First-principles data

Within MACE-MPA-0 (machine-learned potential), a neutral Sc vacancy (site 2 of 3) in Sc2Se3 (P-31c, trigonal) (in the selenium-rich limit, using a cell of 40 atoms) is found to have a formation enthalpy of 1.38 eV.
Within r2SCAN meta-GGA, MnCo4Ga5 (P4/mmm, tetragonal) (remark: doubtful) is found to have a formation energy from the elements of -0.18 eV per atom.
Within DFT (PBEsol), a (100)-oriented surface of YPd2Sn2 (P4/nmm, tetragonal) (8.8 Å thick film) is found to have a work function Φ of 4.29 eV.
S incorporated on the O sublattice (6-fold site) in RbSr2BiO5 (Immm, orthorhombic) (site fraction 1/20) was studied in DFT (PBEsol), where its ΔE_sub equals 3.65 eV.
A (100)-oriented surface of SrRh2Ga2 (I4/mmm, tetragonal) (6.5 Å thick film) was studied in DFT (PBEsol), where its work function Φ equals 3.82 eV.
Within PET-OMat-S (machine-learned potential), Sb substituting for Pb in TiPdPb (F-43m) (1 in 8) is found to have a ΔE_sub of -0.92 eV.
A (11-20)-oriented surface of Mg2HgZnTe4 (P3m1, trigonal) (4.5 Å thick film) was studied in AM05 (remark: doubtful: it includes the strain energy of another functional's geometry), where its specific surface energy equals 0.25 J/m^2.
Nb6AlSn (Pm-3, cubic) was studied in OFR2, where its cell volume per atom equals 17.7 Å³/atom.
Within r2SCAN meta-GGA, P incorporated on the N sublattice (site 2 of 3) in In2Ga3N5 (I-4m2, tetragonal) (site fraction 1/25) is found to have a unit-cell parameter a of 3.331 angstrom, a length of lattice vector c of 23.86 angstrom, a mean distance between the dopant and its 4 nearest neighbours of 2.327 angstrom and an atomic volume change ΔΩ/Ω0 of 2.288 %.
Measurements on PdSe2O5 (C2/c) find a = 12.198, b = 5.55, c = 7.2 Å (193 K, X-ray diffraction, on the paper's own axes). PdSe2O5 (C2/c, monoclinic) was studied in r2SCAN+rVV10, where its unit-cell parameter a equals 12.17 angstrom, its b-axis lattice constant equals 5.598 angstrom and its length of lattice vector c equals 7.065 angstrom.
Neutral B in an interstitial position in Zr4CuC2 (Cmcm, orthorhombic) (28-atom simulation cell) was studied in DFT (PBEsol), where its average DOS within approximately ±0.4 eV of the Fermi level equals 0.600 states/eV per atom.
A sheet of YFBr2 (Immm) (4 layers) was studied in MACE-MPA-0+D3(BJ) (machine-learned potential), where its cleavage energy equals 0.22 J/m^2.
MgHgTe2 (P3m1) was studied in PET-MAD-S 1.6 (machine-learned potential), where its cell volume per atom equals 34.7 Å³/atom.
A (100)-oriented surface of CaNiSiGe2 (I4mm, tetragonal) (6.3 Å thick film) was studied in DFT (PBEsol), where its specific surface energy equals 1.00 J/m^2.
Within DFT-LDA, Sb incorporated on the Te sublattice in NiIn2Te4 (I-4, tetragonal) (site fraction 1/20) is found to have an average DOS within approximately ±0.4 eV of the Fermi level of 0.706 states/eV per atom.
A neutral Mg-on-Pd antisite in MgPdCuO4 (Imma, orthorhombic) (28-atom simulation cell) was studied in DFT (PBEsol), where its net spin magnetisation per cell equals 2.055 μB and its maximum local spin moment equals 0.316 μB.